{"formula": "Sn4S2SeTe", "sg": "I-4m2", "xc": "MACE-MPA-0 (machine-learned potential)", "formation energy from the elements [eV/atom]": -0.36}
{"formula": "Cu3 Mg1 O4", "sg": "#38", "xc": "revPBE", "remark": "doubtful: it includes the strain energy of another functional's geometry", "formation energy from the elements [eV/atom]": -0.92}
{"formula": "Nb3 O8 Zr1", "sg": "#65", "xc": "PBE", "remark": "without LO-TO splitting", "ω_max(Γ) [cm^-1]": 589}
{"formula": "Mo", "sg": "#229", "xc": "optB88-vdW", "second-order elastic constant C44 [GPa]": 97.08, "Poisson's ratio (Voigt–Reuss–Hill average)": 0.309, "v_L (polycrystal) [km s⁻¹]": 6.423, "polycrystalline transverse sound velocity [km s⁻¹]": 3.379, "Debye temperature Θ_D from the average sound velocity [K]": 448.1, "experiment": "C44 110 GPa (single crystal, 293 K, ultrasonic), Poisson's ratio 0.293 (bcc), longitudinal speed of sound 6.25 km/s (polycrystal, 295 K), transverse speed of sound 3.4 km/s (293 K), Debye temperature 474 K (from the elastic constants, on a single crystal)"}
{"formula": "Nb1 S3 Te1 W1", "sg": "#156", "xc": "TPSS", "remark": "doubtful: it includes the strain energy of another functional's geometry", "formation energy from the elements [eV/atom]": -0.68}
{"formula": "Ru2 Ta1 Ti1", "sg": "#225", "xc": "PBE", "formation energy from the elements [eV/atom]": -0.53}
{"formula": "antiperovskite Ca3SnO", "sg": "#221", "xc": "PBEsol", "calculated electronic band gap [eV]": 0.00}
{"formula": "Co2 Mo1 Nb1 Si2", "sg": "#31", "xc": "PBE", "calculated electronic band gap [eV]": 0.00}
{"formula": "Ge2 Sb4 Si1", "sg": "#11", "xc": "r²SCAN", "calculated electronic band gap [eV]": 0.00}
{"formula": "Co1 Fe1 Pt2", "sg": "#119", "xc": "PBEsol", "remark": "doubtful: it includes the strain energy of another functional's geometry", "formation energy from the elements [eV/atom]": -0.10}
{"formula": "Mg2ScPO2", "sg": "I4/mmm", "xc": "r²SCAN", "remark": "doubtful: the gap is so narrow that the bands may be crossed or inverted", "calculated electronic band gap [eV]": 0.05}
{"formula": "Mg1 P2 S6 Sn1", "case": "isolated sheet, strained -1.6% along both in-plane axes", "xc": "HSE06@PBE", "calculated E_g^dir [eV]": 3.111}
{"formula": "Al2 As4 B1 In1", "sg": "#160", "xc": "LDA", "wavenumber of the lowest-lying optical phonon at the Brillouin zone centre (negative if imaginary) [cm^-1]": 41.81}
{"formula": "Bi3 Sb1", "sg": "#6", "xc": "MACE-MPA-0 (machine-learned potential)", "K_0 [GPa]": 32}
{"formula": "ordered Zr0.25Ti0.75Si", "sg": "#6", "case": "biaxial ε_∥ = +2%, (100) plane", "xc": "PET-OMAD-S (machine-learned potential)", "energy difference ΔE with respect to the unstrained lattice [meV per atom]": 10.95, "average in-plane stress (σ_xx + σ_yy)/2 (tensile > 0) [GPa]": 5.557}
{"formula": "rock-salt InN", "sg": "Fm-3m", "xc": "PBEsol", "average volume per atom [Å³/atom]": 12.5, "experiment": "InN (P63mc): volume 15.39 Å³/atom (diffraction)"}
{"formula": "Au1 Si4", "sg": "#68", "case": "10 GPa", "xc": "PBEsol", "Fermi-level density of states [states/eV per atom]": 0.384}
{"formula": "PdNi2Sn", "sg": "Fm-3m", "xc": "RPBE", "near-Fermi-level density of states (DOS, window half-width ≈ 0.2 eV) [states/eV per atom]": 0.650, "mean Fermi velocity ⟨v_F⟩ [10⁵ m/s]": 5.249}
{"formula": "Ni3O4 spinel", "case": "+3% (001) biaxial strain, out-of-plane dimension fixed", "xc": "PET-OMat-S (machine-learned potential)", "remark": "without LO-TO splitting", "ω_max(Γ) [cm^-1]": 550}
{"formula": "InSb-I", "case": "uniaxially strained by +2% along [110]", "xc": "WC", "energy difference ΔE with respect to the unstrained lattice [meV per atom]": 1.991, "tension-positive uniaxial stress [GPa]": 1.090}
{"formula": "Al1 As2 B1", "sg": "#160", "case": "ε = +3% along [0001], all other strain components zero", "xc": "LDA", "calculated electronic band gap [eV]": 0.18}
{"formula": "antiperovskite MgCo3C", "xc": "PBEsol", "magnetic moment [μ_B/atom]": 0.20}
{"formula": "Br3 La3 Sc1", "sg": "#221", "xc": "PET-OMat-S (machine-learned potential)", "remark": "without LO-TO splitting", "ω_max(Γ) [cm^-1]": 154}
{"formula": "MgCdTe2", "sg": "P3m1", "case": "+0.75% biaxial strain in the (0001) plane", "xc": "PBEsol", "remark": "doubtful", "average high-frequency dielectric constant": 6.950}
{"formula": "bcc Sb", "xc": "revPBE", "calculated electronic band gap [eV]": 0.00, "experiment": "Sb (amorphous): band gap 0.1 eV"}
{"formula": "O8 Pb1 Ru3", "sg": "#12", "case": "uniaxially strained by -2% along [001]", "xc": "PBEsol", "lattice parameter a [Å]": 9.160, "b-axis length [Å]": 6.466, "c-axis lattice parameter [Å]": 4.569, "crystal density [g cm⁻³]": 7.836, "avg. NN distance r_NN [Å]": 1.954, "shortest O–X distance (X in the first shell) [Å]": 1.904}
{"formula": "Mn2 N2 Ni3 Pd3", "sg": "#99", "case": "uniaxially strained by +0.8% along [001]", "xc": "PBE", "average volume per atom [Å³/atom]": 12.7}
{"formula": "B2 RuAl", "xc": "r2SCAN+SOC", "average volume per atom [Å³/atom]": 13.3, "experiment": "volume 13.39 Å³/atom (diffraction)"}
{"formula": "Ge1 S1", "case": "isolated sheet", "xc": "LDA", "conduction band minimum below the vacuum level [eV]": 3.49}
{"formula": "WMoS2Se2", "sg": "Cm", "case": "+1.5% biaxial strain in the (100) plane, other dimensions held", "xc": "LDA", "calculated electronic band gap [eV]": 0.72, "experiment": "WMoS2Se2 (alloy, P63/mmc): optical gap 1.74 eV (nanostructure, UV-Vis absorbance)"}
{"formula": "F6 Li1 Mg2 Na1", "sg": "#38", "case": "biaxial ε_∥ = +2%, (100) plane", "xc": "PBEsol", "calculated E_g^dir [eV]": 6.676}
{"formula": "Ba3 In2 O6", "sg": "#139", "xc": "PBEsol", "average volume per atom [Å³/atom]": 17.1, "experiment": "volume 17.29 Å³/atom (diffraction)"}